Computed values

LDA predicts that In5N2Sb3 (space group Imm2) has an atomic volume of 25 Å³/atom. PBEsol predicts that K2Mg2SbBi (space group P4mm) has a Debye temperature from elastic constants of 199.2 K. LDA predicts that MgIn$_2$ (space group #139) (+1.5% [110] uniaxial strain) has an atomic volume of 22 Å³/atom. TM gives ScGe$_2$ (space group #63) (-0.8% (001) biaxial strain) a calculated band gap E$_g$ of 0.0 eV. Experimentally, unstrained ScGe2 (Cmcm) has a band gap of 0 eV (a metal, no gap). PBEsol gives hcp Ru (space group #194) (-0.75% [11$\bar{2}$0] uniaxial strain) a density of states within about 0.2 eV of the Fermi energy of 0.789 states/eV per atom, an average Fermi velocity of 6.616 10⁵ m/s, a ΔE vs. the undeformed cell of 1.434 meV atom⁻¹ and a σ$_{uniaxial}$ (tensile > 0) of -4.250 GPa. MACE-MPA-0 (machine-learned potential) predicts that Ba2Cu3 (space group R-3m) has a shear modulus (VRH average) of 13.15 GPa, a VRH-averaged elastic modulus E of 33.79 GPa, an elastic tensor component C$_{11}$ of 43.43 GPa, an elastic tensor component C$_{12}$ of 19.90 GPa, an elastic tensor component C$_{13}$ of 17.89 GPa and an elastic tensor component C$_{33}$ of 38.17 GPa. r2SCAN+D3(BJ) predicts that AlAsSiS (space group P3m1) (-1% biaxial strain in the (0001) plane) has a hole conductivity effective mass (directional harmonic mean) of 0.513 m_e, a median of the optical transition energies of 5.230 eV, a ΔE vs. the undeformed cell of 2.328 meV atom⁻¹ and an avg. in-plane stress (+ = tension) of -1.661 GPa. N12 predicts that V$_5$Pb (space group #65) has a density of states within about 0.2 eV of the Fermi energy of 0.977 states/eV per atom.